In the lab, bulk GaN (P63mc) shows a band gap of 3.39 eV (300 K). According to LDA, wurtzite GaN (10$\bar{1}$0) (8.4 Å film) has a computed lowest direct bandgap of 1.660 eV.

According to r2SCAN, B1 LaAs (001) (6.2 Å film) has a computed lowest direct bandgap of 0.373 eV.

According to HSE06@PBE, Cd$_3$SeTe$_2$ (space group Imm2) has a computed lowest direct bandgap of 1.326 eV.

When bulk PbSe (rocksalt, Fm-3m) is measured, the smallest direct gap is 0.29 eV (300 K, direct). At the r2SCAN+rVV10 level, a free-standing 2D crystal of PbSe (space group Cmcm) (3 layers) shows a computed lowest direct bandgap of 1.320 eV.

When bulk WS2 (P63/mmc) is measured, the smallest direct gap is 1.97 eV (spectroscopic ellipsometry). According to HSE06, a free-standing 2D crystal of WS$_2$ (space group P6$_3$/mmc) (1 layer) has a computed lowest direct bandgap of 2.406 eV.

When NbNO (P21/c) is measured, the band gap is 2.1 eV (film). At the HSE06@PBE level, NbNO (space group I41md) shows a computed lowest direct bandgap of 2.839 eV.

When BiTeI (P-3m1) is measured, the band gap is 0.38 eV. According to PBE0@PBE, BiTeI (space group P6$_3$mc) has a computed lowest direct bandgap of 2.297 eV.

According to r2SCAN, TiSiC$_2$ (11$\bar{2}$0) (space group P3m1) (8.1 Å film) has a computed lowest direct bandgap of 1.263 eV.

In the lab, bulk LiCl (rock salt, Fm-3m) shows a band gap of 9.4 eV (mostly low-temperature values). According to PBE, rock salt LiCl (110) (9.0 Å film) has a computed lowest direct bandgap of 5.013 eV.

At the rev-vdW-DF2 level, a free-standing 2D crystal of ZrHf$_2$S$_4$Se$_2$ (space group C2/m) (1 layer) shows a computed lowest direct bandgap of 0.928 eV.

According to HSE06@PBE, GeSiO4 (space group C2221) has a computed lowest direct bandgap of 6.125 eV.

At the r2SCAN level, ordered Sn$_{0.5}$Ge$_{0.5}$O$_2$ (space group Cmmm) shows a computed lowest direct bandgap of 1.649 eV.